Computed values

C2H12N12O4 (No. 15), pressurized to 2 GPa; HSE06+D3; calculated VBM–CBM gap: 3.33 eV
Zr3GeAs (No. 63); r2SCAN+D3(BJ); calculated VBM–CBM gap: 0.00 eV
MnHgF2 (manganese mercury fluoride) (No. 12), ε_biax = +2% in the (001) plane; hybrid DFT (HSE06); calculated VBM–CBM gap: 0.96 eV
ZrO2 (Pca21); r2SCANh; calculated VBM–CBM gap: 5.31 eV; vs measured: ZrO2 (phase not stated): band gap 5.8 eV (indirect)
MnLaSbO6 (No. 149), +2% biaxial (0001) strain at constant perpendicular cell length; rVV10+U; calculated VBM–CBM gap: 1.67 eV
YAu2Cu3O6 (yttrium gold copper oxide) (No. 12); hybrid DFT (HSE06); calculated VBM–CBM gap: 1.47 eV
CuFe2Si (copper iron silicide) (No. 225); DFT (r2SCAN); calculated VBM–CBM gap: 0.00 eV
Co2CuSi2 (cobalt copper silicide) (No. 160); PBEsol+DMFT; calculated VBM–CBM gap: 0.00 eV
ordered Zr0.5Ti0.5O2 (No. 47), -1.2% axial strain in the [010] direction; DFT (r2SCAN); calculated VBM–CBM gap: 2.28 eV; vs measured: unstrained Zr0.5Ti0.5O2 (alloy, Pbcn): band gap 3.65 eV (diffuse reflectance at room temperature)
Y4SeS2 (R-3m); DFT (r2SCAN); calculated VBM–CBM gap: 0.00 eV
AlIn2N2P (No. 156); DFT-PBEsol; calculated VBM–CBM gap: 0.00 eV
InCuTiCl6 (indium copper titanium chloride) (No. 149); PBEsol0 (remark: doubtful); calculated VBM–CBM gap: 1.66 eV
YSc2InN (P4/mmm), -1.5% biaxial strain in the (100) plane; r2SCAN+rVV10; calculated VBM–CBM gap: 0.00 eV
CsPbI3 (Cmcm), -0.8% biaxial strain in the (001) plane; hybrid DFT (HSE06); calculated VBM–CBM gap: 3.09 eV
SrMgZnF6 (strontium magnesium zinc fluoride) (No. 149), +1% biaxial (0001) strain at constant perpendicular cell length; DSH; calculated VBM–CBM gap: 11.83 eV
ThCr2Si2-type BaPd2As2 (I4/mmm), at 1.5 GPa; PBEsol+DMFT; calculated VBM–CBM gap: 0.00 eV; vs measured: BaPd2As2 (I4/mmm) at ambient pressure: band gap 0 eV (a metal, no gap)